DFT results

r²SCAN+U+rVV10 gives AgCl4Mn (P2_1/c, no. 14) a largest site-resolved magnetic moment of 4.26 Bohr magnetons, a magnetization of 0.35 T, an absolute DOS spin polarization at EF of 88 % and an energy gain of the FM state over the most stable alternative spin configuration of 22.3 meV per magnetic atom.

HSEsol gives As2InKMg (P2/m, no. 10) a theoretical direct band gap of 1.18 eV, a volumetric mass density of 4.07 g/cm^3 and an E_hull (compound itself excluded from the hull) of -26 meV per atom.

r²SCAN+rVV10 predicts that Na2PtSe2 (Cmc2_1, no. 36) has a theoretical energy gap of 1.1 eV.

r²SCAN+rVV10 predicts that scheelite-type sodium bismuth double tungstate (I-4, no. 82) has a net magnetic moment μ of 0.0 Bohr magnetons per atom.

DFT-HSE06 predicts that IRhTe (P3m1, no. 156) has a theoretical energy gap of 0.9 eV.

r²SCAN+rVV10 gives Mn3Ni2Be4Tl (I4/mmm) an atomic volume of 12 Å³ per atom.

r²SCAN+rVV10 gives AgBa2CoS4 (P2_1/m, no. 11) a formation enthalpy of -1.4 eV atom⁻¹.

DFT-r2SCAN gives EuH4Zn (I4_1/a, no. 88) an atomic volume of 12 Å³ per atom.

DFT-r2SCAN predicts that ClCu4O8Y (I4/mmm, no. 139) (element: Li) has an average binding energy of interstitial Li of 4.88 eV atom⁻¹, an average Li intercalation voltage of 4.88 V, a volume increase of the Li-filled structure relative to the unfilled host of 0.4 %, an inserted Li per f.u. of 1 and a ΔE vs. competing phases (Li-filled host) of 140 meV per atom.

DFT-HSE06 gives ISW (F-43m, no. 216) a theoretical energy gap of 2.0 eV.

DFT-r2SCAN gives Cr2O6Sb (P4_2/mnm, no. 136) a largest site-resolved magnetic moment of 2.11 Bohr magnetons, a magnetization of 0.63 T and an absolute DOS spin polarization at EF of 100 %.

G₀W₀@r²SCAN predicts that gugiaite (BeCa2O7Si2) has a theoretical difference between the direct and fundamental G0W0 band gaps without excitonic effects of 0.29 eV.

In the lab, AuBr3Cs (I4/mmm) shows a band gap of 1.6 eV (optical measurement). HSEsol gives mixed-valence perovskite AuBr3Cs a theoretical energy gap of 1.2 eV.

DFT-HSE06 predicts that palmierite (lead potassium sulfate) has a theoretical energy gap of 6.0 eV.

PBEsol+DMFT at 600 K gives TiCl2 (P-3m1) (double counting: following, kelvin: 600) a proportion of states on the magnetic ions at that gap's poorer edge of 92 %.

r²SCAN+U gives Fe4KO12Pa3 (Amm2, no. 38) a theoretical energy gap of 1.8 eV.

DFT-r2SCAN predicts that CoIr (P4/mmm, no. 123) has a magnetisation μ_0M computed with the r²SCAN functional of 0.00 T.

DFT-PBE predicts that AgVO3 (C2/c) has a net magnetic moment μ of 0.0 Bohr magnetons per atom.

r²SCAN+rVV10 gives Cr3PtN (Pm-3m) (no spin) a volumetric mass density of 11.07 g/cm^3, a crystal binding energy relative to isolated atoms of 4.65 eV atom⁻¹ and a D(EF) of 1.352 per eV per atom.

Experimentally, MnF4 (phase not stated) has a formation enthalpy of -1108 kJ/mol (298 K). r²SCAN+rVV10 predicts that manganese(IV) fluoride (MnF4) (Fdd2, no. 43) has a formation enthalpy of -2.6 eV atom⁻¹.

DFT-r2SCAN predicts that As4Fe5Mn2 (P4mm, no. 99) has a net magnetic moment μ of 0.0 Bohr magnetons per atom.

r²SCAN+U gives Co5O8 (Cmc2_1, no. 36) a formation enthalpy of -1.1 eV atom⁻¹.

DFT-r2SCAN gives Al4IrLaSi2 (P4/mmm, no. 123) a volumetric mass density of 5.62 g/cm^3, an E_hull (compound itself excluded from the hull) of -63 meV per atom, a crystal binding energy relative to isolated atoms of 5.06 eV atom⁻¹ and a D(EF) of 0.28 per eV per atom.

r²SCAN+rVV10 gives K2Ti6O13 (C2/m) a formation enthalpy of -3.2 eV atom⁻¹.